DFT results

At the HSEsol level, BeAl<sub>3</sub>As<sub>3</sub>Se [Pmn2<sub>1</sub>] shows a formation energy of -0.64 eV/atom.

According to DFT-HSE06, CuGa4As3Se2 [I-4m2] has a V/N of 22.6 Å^3/atom.

Measurements on MgTe (F-43m) find a band gap of 3.5 eV (quoted in the Experimental column of Table 1). According to DFT-HSE06, MgTe [R-3m] has a calculated E<sub>g</sub> (direct) of 2.55 eV.

At the HSE06+D3 level, AlBS3 [Cmc21] shows a V/N of 16.6 Å^3/atom.

At the r2SCANh level, GaAl3P2S3 [P21] shows a calculated E<sub>g</sub> (direct) of 3.80 eV, a calculated band gap with SOC of 3.62 eV, a mass density of 2.65 g/cm3 and a formation energy ΔE<sub>cp</sub> relative to the most competing phases of 28 meV per atom.

According to Boltzmann equation in PET-MAD, on a structure that the potential relaxed and DFT didn't, Cs<sub>5</sub>RbIn<sub>2</sub>Bi<sub>2</sub>As<sub>2</sub> [C2/m] (temperature: 300) has a mean phonon thermal conductivity κ<sub>ph</sub> at 300 K from the Peierls-Boltzmann equation with a learned interatomic potential of 0.24 W m⁻¹ K⁻¹, a κ<sub>L</sub> along the highest-κ<sub>L</sub> direction (BTE, MLIP, 300 K) of 0.33 W m⁻¹ K⁻¹, a LTC in the most thermally resistive direction at 300 K from the phonon Boltzmann equation with MLIP force constants of 0.16 W m⁻¹ K⁻¹, a κ<sub>L</sub>,max/κ<sub>L</sub>,min at 300 K (MLIP, BTE) of 2.10, an average isotopically pure lattice thermal conductivity at 300 K (BTE, machine-learning potential) of 0.24 W m⁻¹ K⁻¹ and a mean frequency-normalised phonon linewidth at 300 K from MLIP-based Boltzmann transport of 5.28 %.

According to DFT-r2SCAN, Mn<sub>11</sub>Ge<sub>9</sub>N<sub>20</sub> [I-4] has a shear modulus G of 72 GPa and a Young modulus of 189 GPa.

According to r2SCAN+rVV10, RhTa13O34 [P1] has a V/N of 11.7 Å^3/atom.

At the Boltzmann equation in r2SCAN level, Sr<sub>2</sub>Sn [Pnma] (temperature: 300) shows a r2SCAN BTE lattice thermal conductivity at 300 K, averaged over x, y and z of 1.05 W m⁻¹ K⁻¹, a lowest directional κ<sub>L</sub> at 300 K (r2SCAN, phonon BTE) of 1.01 W m⁻¹ K⁻¹, a max-to-min anisotropy ratio of the phonon thermal conductivity at 300 K from r²SCAN BTE calculations of 1.07, an average frequency-normalised phonon linewidth at 300 K (Boltzmann transport, r2SCAN) of 2.06 % and a Wigner coherence term as a fraction of the total lattice thermal conductivity at 300 K (r2SCAN, Boltzmann transport) of 11.92 %.

According to r2SCAN+rVV10, Si<sub>2</sub>OS<sub>3</sub> [P2/c] has a magnetic moment per atom of 0.00 μB per atom.

At the DFT-r2SCAN level, a Tl<sub>2</sub>SiO<sub>3</sub>(1 0 0) slab [Cmc2<sub>1</sub>] shows an IP of 5.33 eV.

According to r2SCAN+U, AlVWO<sub>6</sub> [P4<sub>2</sub>nm] (remark: the magnetic order is undecided) has a magnetic moment per atom of 0.22 μB per atom.